Formula & Space group & measured & Functional & Volume [Å^3/atom] \\
\hline
tetragonal ScNi$_{2}$Ir & P4/mmm & - & DFT (r2SCAN) & 13.4 \\
VFe2Pt8 & C2/m & - & DFT (r2SCAN) & 14.7 \\
monoclinic K$_{2}$PaCl$_{6}$ & C2/m & - & r2SCAN+rVV10 & 30.2 \\
triclinic AgFe$_{2}$I$_{2}$Br$_{6}$ & P$\bar{1}$ & - & r2SCAN+U+rVV10 & 34.6 \\
monoclinic Hg$_{2}$ReO$_{5}$(OH) & Cm & - & r2SCAN+rVV10 & 15.4 \\
PdAu2Zn & P4/mmm & - & DFT (r2SCAN) & 15.8 \\
Sc5As2S & Pnma & - & DFT (r2SCAN) & 18.9 \\
orthorhombic LaRhPd & Imma & - & DFT (r2SCAN) & 19.2 \\
monoclinic Sr$_{9}$Co$_{2}$Mn$_{5}$O$_{21}$ & C2/c & - & r2SCAN+U & 12.9 \\
orthorhombic CaScGaS$_{4}$ & Imma & - & DFT (r2SCAN) & 21.9 \\
rhombohedral AgBi$_{2}$PdO$_{6}$ & R3 & - & DFT (r2SCAN) & 14.0 \\
orthorhombic CuZnPu$_{2}$O$_{8}$ & Cmmm & - & DFT (r2SCAN) & 12.1 \\
tetragonal Zn$_{5}$Al$_{4}$ & I4/mmm & - & DFT (r2SCAN) & 15.2 \\
monoclinic La$_{5}$Ni & Cm & - & DFT (r2SCAN) & 33.5 \\
C10H16O4 & P-1 & - & r2SCAN+rVV10 & 7.4 \\
monoclinic K$_{2}$Ru(NO)(NO$_{2}$)$_{2}$Cl$_{3}$ & P2$_{1}$/m & K2Ru(NO)(NO2)2Cl3 (P-1): volume 18.68 Å³/atom (diffraction) & DFT (r2SCAN) & 19.0 \\